First-principles data

hybrid DFT (HSE06) predicts that the calcium aluminum titanium oxide CaAl2TiO6 (No. 146) has a calculated band gap E_g of 4.96 eV.
PET-OMat-S (machine-learned potential) gives Au3PSSe3 (No. 8) an incompressibility of 24 GPa.
HSE12s predicts that Pb2CdS2Se (No. 164) has a calculated direct band gap of 1.257 eV.
MS2 gives the V-Zn-Cu compound V2ZnCu (No. 99) (cell parameters taken from V2AuCu) an electronic density of states near the Fermi level (within about 0.2 eV) of 0.980 states/eV per atom and a mean carrier speed at the Fermi energy of 3.282 10⁵ m/s.
DFT (PBEsol) gives SnGeSi6 (No. 146) (remark: doubtful) a ρ(300 K) of 151.6 micro-ohm cm.
Experimentally, Mg0.5Zn0.5O (alloy) has a band gap of 4.5 eV (film, metastable solid solution). revPBE0 gives MgZnO2 (P4/nmm) (at 4.5 GPa) a calculated band gap E_g of 4.73 eV.
MACE-MPA-0 (machine-learned potential) gives the Nb-Ru compound NbRu5 (No. 65) (remark: without LO-TO splitting) a highest-frequency Γ mode without LO–TO splitting of 195 cm^-1.
PET-OMAD-S+D3(BJ) (machine-learned potential) gives GeTiO4 (No. 65) (cell parameters taken from GeSiO4) (remark: without LO-TO splitting) a highest-frequency Γ mode without LO–TO splitting of 1001 cm^-1.
HSE06+D3(BJ) predicts that PN2Br5 (P1) (remark: doubtful) has a hole effective mass (harmonic mean over directions) of 1.561 m_e.
DFT (r2SCAN) predicts that BeZn3STe3 (No. 160) (remark: without LO-TO splitting) has a highest-frequency Γ mode without LO–TO splitting of 424 cm^-1.
SCAN gives the strontium zinc oxide Sr2ZnO3 (No. 71) (remark: doubtful: it includes the strain energy of another functional's geometry) a ΔH_f of -2.38 eV/atom.
DFT (PBEsol) predicts that the beryllium zinc telluride BeZn4Te5 (No. 119) has a lowest zone-center optical phonon frequency (negative if imaginary) of 43.37 cm^-1, a direction-averaged optical dielectric constant of 8.711, an average lattice thermal conductivity at 300 K of 14.12 W/(m·K), a lattice thermal conductivity perpendicular to the c axis at 300 K of 15.90 W/(m·K), a κ_l,avg (300 K, no isotope scattering) of 14.67 W/(m·K) and a long-wavelength index of refraction (isotropic average) of 2.951.
DFT (PBEsol) predicts that the silver gold indium selenide AgAuIn2Se4 (No. 82) has a ΔH_f of -0.31 eV/atom.
MACE-MPA-0 (machine-learned potential) predicts that CoPdPt2Ni4Ge2Si2 (I4mm) has a Voigt–Reuss–Hill shear modulus of 36.33 GPa, a polycrystalline Young's modulus (Hill) of 101.9 GPa, an ω_max(Γ) of the simulation cell of 399.0 cm^-1, a ΔH_mix relative to PdPtNi2GeSi (P4mm) and CoPtNi2GeSi (P4mm) of 5.394 meV per atom, a Poisson's ratio (Voigt–Reuss–Hill average) of 0.402 and a v_L (polycrystal) of 4.576 km s⁻¹.
DFT (PBEsol) predicts that LaLiO2 (R-3m) has an ε_s of 14.5.
DFT-LDA gives the Nb-Rh-Cu compound NbRh2Cu (No. 123) a calculated band gap E_g of 0.00 eV.
DFT-LDA gives CaLaZnNbO6 (P1) (remark: doubtful: it includes the strain energy of another functional's geometry) a ΔH_f of -3.08 eV/atom.
DD-PBE0 predicts that the cesium sodium sulfide CsNaS (No. 187) has a calculated direct band gap of 3.592 eV.
Experiment gives unstrained PbO2 (P42/mnm) a highest zone-centre phonon of 653 cm⁻¹ (Raman). DFT (PBEsol) predicts that pyrite-type plumbic oxide (No. 205) (shear strain of +1.5% between the [110] and [001] directions) (remark: without LO-TO splitting) has a highest-frequency Γ mode without LO–TO splitting of 537 cm^-1.
DFT (PBEsol) gives the Mg-Lu-Cu-Ag compound MgLuCu3Ag (No. 160) a calculated band gap E_g of 0.00 eV.
DFT (PBEsol) predicts that CsK2TeH (No. 123) has an ω_max(Γ) of the simulation cell of 881.9 cm^-1.
HISS gives AuSn2 (Fm-3m) (remark: doubtful) a mean carrier speed at the Fermi energy of 11.25 10⁵ m/s.
SCAN0 gives MgAl2O4 spinel (Fd-3m) (-0.8% biaxial strain in the (111) plane) a calculated band gap E_g of 8.50 eV.
r²SCAN+D3(BJ) gives Mo4TeSSe6 (Cm) a ΔH_f of -0.72 eV/atom.
LDA (VWN) predicts that the strontium nickel silicide SrNi2Si2 (No. 139) (-3.6% equibiaxial strain in (001), other strain components zero) has an electronic density of states near the Fermi level (within about 0.2 eV) of 0.587 states/eV per atom.
In experiments on VPt2 (Immm), the formation enthalpy is -111.6 kJ/mol (direct synthesis calorimetry at 1473 K). hybrid DFT (HSE06) predicts that the V-Pt compound VPt2 (No. 139) has a ΔH_f of -0.56 eV/atom.
hybrid DFT (HSE06) gives Cu3VS3Se (R3m) a mass density of 4.146 g cm⁻³, a mean nearest-neighbour distance of 2.241 angstrom, a unit-cell edge length a of 7.868 angstrom, a c of 9.340 angstrom and a Cu-site bond length averaged over the 4 nearest neighbours of 2.335 angstrom.
vdW-DF-cx gives the Pd-In compound Pd3In (No. 71) a calculated band gap E_g of 0.00 eV.
HISS gives V2In (I4/mmm) (-1.5% uniaxial strain along [001]) a calculated band gap E_g of 0.00 eV.
MS0 gives SnCd3SSe3 (R3m) an average volume per atom of 23.4 Å3/atom.
PET-MAD-S 1.6 (machine-learned potential) gives the tantalum niobium titanium nitride TaNb2TiN4 (No. 156) a Voigt–Reuss–Hill shear modulus of 217.3 GPa, a polycrystalline Young's modulus (Hill) of 508.3 GPa, an elastic constant C11 of 527.9 GPa, an elastic constant C12 of 114.3 GPa, an elastic constant C13 of 85.37 GPa and an elastic constant C33 of 690.8 GPa.
MACE-MPA-0 (machine-learned potential) predicts that the Zr-Pd-Ga compound ZrPd2Ga (No. 194) (remark: without LO-TO splitting) has a highest-frequency Γ mode without LO–TO splitting of 205 cm^-1.